First-principles data

Compound & Space group & System & Functional & Remark & Mean atomic volume [A^3/atom] & measured \\
\hline
cubic Mo$_3$Hg & Pm$\bar{3}$n, No. 223 & - & DFT (LDA) & - & 15.8 & - \\
monoclinic PbSnTe$_2$ & C2/m, No. 12 & - & DFT-r2SCAN & - & 33.6 & - \\
rhombohedral Al$_8$PAs$_5$Sb$_2$ & R3m, No. 160 & (11$\bar{2}$0) plane strained biaxially by +0.5% & PET-OMat-S (machine-learned potential) & - & 24.9 & - \\
arsenopyrite-type RhSb$_2$ & - & uniaxial strain ε = -2.4% along [100] & N12 & - & 21.0 & unstrained RhSb2 (P21/c): volume 21.58 Å³/atom (diffraction) \\
A-Nd$_2$O$_3$ & - & - & DFT-r2SCAN & doubtful: the cell isn't fully relaxed & 15.2 & Nd2O3 (P321): volume 15.35 Å³/atom (diffraction) \\
monoclinic WMoSe$_4$ & Pm, No. 6 & - & r2SCAN+D3(BJ) & - & 20.5 & - \\
rhombohedral BaSnO$_3$ & R$\bar{3}$m, No. 166 & - & DFT-r2SCAN & - & 15.4 & BaSnO3 (Pm-3m): volume 13.87 Å³/atom (diffraction) \\
cubic CS$_2$ & Pa$\bar{3}$, No. 205 & - & HSE06+D3 & - & 30.7 & - \\
trigonal NbW$_3$Se$_7$Te & P3m1, No. 156 & uniaxial strain ε = -1.5% along [1$\bar{1}$00] & rVV10 & - & 22.2 & - \\
rhombohedral Cd$_3$Zn$_5$Te$_8$ & R3m, No. 160 & under 3 GPa & DFT-r2SCAN & - & 29.2 & - \\
L1₂-ordered Pt$_3$Ag & - & uniaxial strain ε = +1.5% along [111] & PET-MAD-S 1.6 (machine-learned potential) & - & 15.7 & unstrained Pt3Ag (Pm-3m): volume 14.83 Å³/atom (diffraction) \\
trigonal Ge$_8$SiC$_7$ & P3m1, No. 156 & (0001) plane strained biaxially by +0.8% & r2SCAN+rVV10 & - & 13.8 & - \\
rhombohedral MgCd$_3$STe$_3$ & R3m, No. 160 & - & DFT-r2SCAN & - & 32.3 & - \\
trigonal NbTa$_2$SiC$_4$ & P3m1, No. 156 & - & DFT-HSE06 & - & 13.0 & - \\
trigonal Sr$_3$Sc$_2$HfO$_9$ & P$\bar{3}$m1, No. 164 & - & DFT-r2SCAN & - & 13.9 & - \\
monoclinic Co$_4$Al$_2$Si$_3$Ge & Cm, No. 8 & under 15 GPa & DFT-PBEsol & - & 11.5 & - \\